Formula, Space group, experiment, Method, Result
wurtzite boron phosphide, "P63mc, No. 186", "BP (F-43m): shear modulus = 136 GPa, Young's modulus = 362 GPa (polycrystal, nanoindentation)", GFN1-xTB (tight binding), shear modulus (Hill average) 137.1 GPa; Young's modulus (Hill average) 321.0 GPa; elastic constant C11 360.9 GPa; elastic constant C12 76.57 GPa; elastic constant C13 43.21 GPa; elastic constant C33 417.7 GPa
AlB5N3As3, C2, -, PET-OMat-S+D3(BJ) (machine-learned potential), shear modulus (Hill average) 32.87 GPa; Young's modulus (Hill average) 80.87 GPa; Poisson's ratio (Hill average) 0.230